First-principles data

MACE-MPA-0 (machine-learned potential) gives Na2In2TeSe3 [C2] an atomic volume of 33 Å³ per atom.
HSE06 hybrid DFT predicts that B4AlSb3As2 [Imm2] has an atomic volume of 18 Å³ per atom.
HSE06+D3(BJ) gives 3R-NbSe2 [R3m] an atomic volume of 20 Å³ per atom. As measured, it has a volume of 21.62 Å³/atom (diffraction).
r2SCANh predicts that RbK2LaCl6 [R3] has a calculated band gap of 6.7 eV.
r2SCAN meta-GGA gives Cu3Te2 [P4mm] a resistivity ρ at 300 K of 31 μΩ-cm.
r2SCAN+rVV10 gives Hf3N2 [R3m] an atomic volume of 14 Å³ per atom.
PET-OMat-S (machine-learned potential) predicts that Ca4N2Se [Cmcm] has a Hill shear modulus of 37.44 GPa, a Young's modulus (Voigt–Reuss–Hill average) of 93.60 GPa, a Poisson's ratio (Voigt–Reuss–Hill average) of 0.250, a longitudinal wave velocity of the polycrystalline aggregate of 5.964 km/s, a S-wave velocity of the polycrystalline material of 3.443 km/s and an elastic-constant Debye temperature TD of 418.7 K.
rigid-ion Morse (force field) gives cuprite (Cu2O) (ε_[111] = +1.5%, uniaxial) an E(ε) − E(0) of 0.487 meV atom⁻¹ and a uniaxial stress (tension positive) of 0.795 GPa.
DFT-LDA predicts that Ba2GaVO6 [Fm-3m] has an atomic volume of 12 Å³ per atom.
HSE06 hybrid DFT predicts that MnCaSe2 [R-3m] (remark: not the ground state) has a net magnetization of 1.2 Bohr magnetons per atom.
r2SCAN meta-GGA predicts that NbPd2 [Immm] (at a pressure of 2 GPa) has a mean density of states in a window of roughly ±0.2 eV centred on EF of 0.582 states/eV per atom and an average electron speed at the Fermi level of 5.787 10⁵ m/s.
r2SCAN meta-GGA predicts that CdHg5Se2Te4 [Cm] (at 2 GPa) has an atomic volume of 32 Å³ per atom.
OFR2 gives Ni5Al3 [Cmmm] (biaxially strained by +3% in the (010) plane) an atomic volume of 12 Å³ per atom.
DFT (PBEsol) predicts that ZrSn3S6Se2 [R-3m] has a Hill shear modulus of 22.83 GPa, a Young's modulus (Voigt–Reuss–Hill average) of 56.95 GPa, an elastic stiffness constant C11 of 70.13 GPa, an elastic stiffness constant C12 of 21.02 GPa and an elastic stiffness constant C13 of 19.70 GPa.
r2SCAN meta-GGA predicts that LiF2H [P63/mmc] has a calculated direct band gap of 9.160 eV.
PET-OMAD-S (machine-learned potential) predicts that Ba4Te3O [Pm-3m] has an atomic volume of 38 Å³ per atom.